First-principles data

Task: estimate the DFT-PBEsol result for Ga4NPAs2 (space group I-42m).
Answer: volume 18.7 Å³ per atom

Q: What does DFT-r2SCAN give for ordered Sn0.5Ge0.5Pb2 (space group Cm)?
A: The mean distance from the Pb site to its 4 nearest neighbours is 2.946 Å.

Experiment gives KNbO3 (orthorhombic perovskite, Amm2) a formation enthalpy of -1336 kJ/mol (powder, 298 K, oxide melt solution calorimetry with thermochemical cycle).
Task: estimate the rSCAN result for KNbO3 (space group P4mm) (remark: doubtful: it includes the strain energy of another functional's geometry).
Answer: formation energy -2.80 eV per atom

Q: What does rSCAN give for Hg2Be4Se3Te3 (space group P3m1) (remark: doubtful: the gap is so narrow that the bands may be inverted)?
A: The hole mass (harmonic mean over directions) is 0.290 m_e.